crystal & symmetry & case & functional & remark & result & measured \\
\hline
NiAs-type platinum monobismuthide & P6₃/mmc, No. 194 & Sb substitutional on Bi, 1-in-16 replacement & DFT (PBEsol) & - & substitution energy E_sub -0.32 eV & - \\
hexagonal BaPtSb & P6̄m2, No. 187 & neutral Sb self-interstitial, simulation box of 24 atoms & DFT (PBE) & - & density of states N(E) averaged over approximately EF ± 0.4 eV 0.429 states/eV per atom & - \\
gallium arsenide & - & (110) facet, 12.2 Å thick layer & MS2 & - & E_vac − E_VBM 5.13 eV & ionisation energy 5.47 eV ((110) face) \\
orthorhombic BiSbS₂I₂ & Pmn2₁, No. 31 & - & PBE+D3 & - & ΔHf -0.53 eV per atom & - \\
MoW3S8 & - & sheet & revPBE & - & E_vac − E_VBM 5.56 eV & - \\
Sn3GeO8 & Cmmm & neutral O vacancy (site 3 of 3), 24-atom cell & HSE06@PBE & - & computed widest gap in the density of states around EF 1.907 eV; computed energy of the lowest unoccupied state relative to the highest occupied state 1.907 eV & - \\
tetragonal CoCuAl₂ & P4/mmm, No. 123 & (110) facet, 10.2 Å thick layer & DFT (r2SCAN) & doubtful: it includes the strain energy of another functional's geometry & surface formation energy 1.77 J/m² & - \\
trigonal Hg₃Zn₂CdS₃Se₃ & P31m, No. 157 & - & DFT (r2SCAN) & - & computed widest gap in the density of states around EF 0.531 eV; computed energy of the lowest unoccupied state relative to the highest occupied state 0.531 eV & - \\
monoclinic Ge₅Si₇ & Cm, No. 8 & neutral Ge vacancy (site 2 of 5), simulation box of 36 atoms & DFT (PBEsol) & - & average outward displacement of the defect's nearest neighbors -0.355 Å; largest displacement of a host atom 0.658 Å & - \\
rhombohedral CdNiTiTe₄ & R3m, No. 160 & - & rev-vdW-DF2 & - & a 3.808 Å; c-axis length 41.29 Å; density 7.005 g/cc; mean NN distance 2.744 Å; average spacing between adjacent layers 13.76 Å & - \\
monoclinic In₃Ga₂AlN₆ & Cm, No. 8 & C substitutional on N (next to 3 Ga and 1 In), 1-in-18 replacement & DFT (PBE) & doubtful: the moment doesn't fit the electron count, so bands are partly filled on this k-mesh & total spin magnetic moment of the cell 0.858 μ_B; highest spin moment of any atom 0.239 μ_B & - \\
orthorhombic AuCuAl₄ & Cmme, No. 67 & - & DFT (r2SCAN) & doubtful & density of states N(E) averaged over approximately EF ± 0.4 eV 0.313 states/eV per atom & - \\
wurtzite cadmium telluride & P6₃mc, No. 186 & (101̄0) facet, 12.1 Å thick layer & PET-OMat-S (machine-learned potential) & - & surface formation energy 0.17 J/m² & - \\
monoclinic Si₂CSn & Cm, No. 8 & - & DFT (PBEsol) & - & average volume per atom 17.1 Å^3/atom & - \\
BiSbTe3 & R3m & sheet, 2 layers & PBEsol+D3(BJ) & - & E_vac − E_VBM 4.73 eV & - \\
rhombohedral calcium nitride bromide & R3̄m, No. 166 & (112̄0) facet, 3.7 Å thick layer & DFT (PBEsol) & - & EA 1.84 eV & - \\